Simulation summary

At the TPSS level, SrFe2ZrO6 [P4/mmm, tetragonal] shows a calculated Eg of 0.00 eV.
At the optB88-vdW level, TiSnSe4 [P2/m] (on the lattice of ZrSnSe4) shows a calculated Eg of 0.00 eV.
At the PBE+U level, Ca2Eu2In3Ge4 [C2/m, monoclinic] shows an enthalpy of formation of -0.51 eV/atom.
According to PBE+U, GdCuO2 [Ibam, orthorhombic] has an enthalpy of formation of -2.35 eV/atom.
According to LDA, MnCuCd2 [P4/mmm, tetragonal] (+2.4% biaxial strain in the (001) plane) has a magnetic moment of 0.97 μ_B/atom.
At the PBEsol level, rutile-type calcium bromide (at 2 GPa) shows a calculated Eg of 4.32 eV.
At the PBEsol level, Hf2NbTiO8 [P-42m] (-0.75% biaxial strain in the (001) plane) shows a lattice parameter a of 4.995 Å and an εzz (z normal to the (001) plane) of 0.400 %.
At the PBEsol level, tetragonal hafnium dioxide (+3% biaxial strain in the (001) plane) shows a mean atomic volume of 11.3 Å^3/atom. When unstrained HfO2 (P21/c) is measured, the volume is 11.53 Å³/atom (diffraction).
According to PBEsol, IrAgGa6 [P-6m2, hexagonal] (at 4 GPa) has a lattice parameter a of 4.372 Å, a lattice parameter c of 7.955 Å, a crystallographic density Dx of 9.060 g/cm3 and an average nearest-neighbor distance of 2.558 Å.
At the PBEsol level, SrPbTi2O6 [I-42m, tetragonal] (+4.5% biaxial strain in the (001) plane) shows a calculated Eg of 1.65 eV. As measured, Pb0.5Sr0.5TiO3 (alloy) has an optical gap of 3.55 eV (film).
At the PBEsol level, a two-dimensional (2D) nanosheet of WSSe (+2% biaxial strain in its plane) (remark: without LO-TO splitting) shows a highest phonon wavenumber at q = 0 (without LO–TO splitting) of 411 cm⁻¹.
At the HSE06 level, ScAlN2 [P3m1, trigonal] shows a calculated Eg of 4.53 eV.
At the PBEsol level, Y2PtPdBi2 [R3m] (+3.38% shear strain between [11-20] and [1-100]) shows an E(ε) − E(0) of 3.788 meV/atom and a shearing stress (τ) of 1.520 GPa.
According to MACE-MPA-0 (machine-learned potential), GeC2O6 [C222, orthorhombic] has a lowest optical phonon frequency at Γ (imaginary shown as negative) of -340.6 cm⁻¹.
At the LDA level, Ti3VO8 [P-4m2] (-1.5% uniaxial strain along [001]) (remark: doubtful: the average over energy may be far from the value at the Fermi level itself, and can even change the other way) shows a DOS near EF (about ±0.4 eV) of 0.247 states/eV per atom and a near-EF spin polarization of 81.22 %.
At the PBEsol level, Ba2TiSnO6 [P4/mmm, tetragonal] (-2.25% biaxial strain in the (001) plane, other dimensions held) shows a calculated minimum direct energy gap of 3.061 eV.
At the PET-OMat-S+D3(BJ) (machine-learned potential) level, kyanite (Al2SiO5) shows a mean atomic volume of 9.3 Å^3/atom. Measurements on Al2SiO5 (P-1) find a volume of 9.14 Å³/atom (diffraction).
According to PBE, Fe6CoPd5 [P4/mmm] has a DOS near EF (about ±0.4 eV) of 0.751 states/eV per atom, a near-EF spin polarization of -63.83 % and a largest single-site spin moment (m_max) of 2.965 Bohr magnetons.
According to MACE-MPA-0 (machine-learned potential), CoPtCu6 [P-6m2, hexagonal] (-1.5% biaxial strain in the (0001) plane) has an E(ε) − E(0) of 5.467 meV/atom and an average in-plane stress (tensile positive) of -4.888 GPa.
At the PBE level, Na2Mn2AsP [P4mm, tetragonal] (remark: not the ground state) shows a mean atomic volume of 17.5 Å^3/atom.
According to r2SCAN, Ga6P5As [P3m1, trigonal] has a lowest optical phonon frequency at Γ (imaginary shown as negative) of 47.82 cm⁻¹, a relative permittivity εr (electronic contribution, averaged over directions) of 9.457 and a directionally averaged long-wavelength refractive index of 3.075.
According to rVV10, Ge2SbInS5 [P3m1, trigonal] has an enthalpy of formation of -0.46 eV/atom.
At the r2SCAN+rVV10 level, Sn5Ge3O8 [Imm2, orthorhombic] (+1.5% biaxial strain in the (001) plane) shows a conduction-band effective mass of 0.26 mₑ.
According to r2SCAN, hexagonal-diamond germanium (+3.6% biaxial strain in the (10-10) plane) (remark: without LO-TO splitting) has a highest phonon wavenumber at q = 0 (without LO–TO splitting) of 284 cm⁻¹. Measurements on unstrained Ge (4-layer polytype, P63/mmc) find a highest zone-centre phonon of 299 cm⁻¹ (powder, Raman).
At the PBEsol level, Sc2InGaSe6 [R3, rhombohedral] (remark: doubtful: the gap is so narrow that the bands may be inverted) shows a mh* (harmonic average over directions) of 0.670 mₑ.
At the LDA level, ScBN2 [P3m1, trigonal] shows a mean atomic volume of 8.9 Å^3/atom.
At the PBEsol level, InLiH2F2 [R3m, rhombohedral] (at 8 GPa) shows a mean atomic volume of 9.7 Å^3/atom.
At the r2SCAN level, BiLiOS [P4/nmm, tetragonal] (remark: doubtful) shows a mh* (harmonic average over directions) of 0.946 mₑ.
According to PBEsol, NiSi2 [Fm-3m] has a DOS near EF (about ±0.2 eV) of 0.294 states/eV per atom, an average Fermi velocity of 6.676 10⁵ m/s, a Voigt–Reuss–Hill shear modulus of 52.16 GPa, a Hill-averaged Young's modulus of 141.0 GPa, a C11 of 198.3 GPa and a C12 of 138.4 GPa.
According to MEAM (force field), Ti [P6/mmm] (+3% biaxial strain in the (10-10) plane) has a lowest optical phonon frequency at Γ (imaginary shown as negative) of 86.91 cm⁻¹.
According to RPBE, cubic perovskite strontium zirconium oxide has a Poisson's ratio (Hill) of 0.245, a polycrystalline longitudinal sound velocity of 7.165 km s⁻¹, a polycrystalline transverse sound velocity of 4.166 km s⁻¹ and a θD from elastic constants of 559.1 K. In the lab, SrZrO3 (Pnma) shows a Poisson's ratio of 0.25.
According to SevenNet-l3i5 (machine-learned potential), CdGePBi [R3m, rhombohedral] has an enthalpy of formation of 0.03 eV/atom.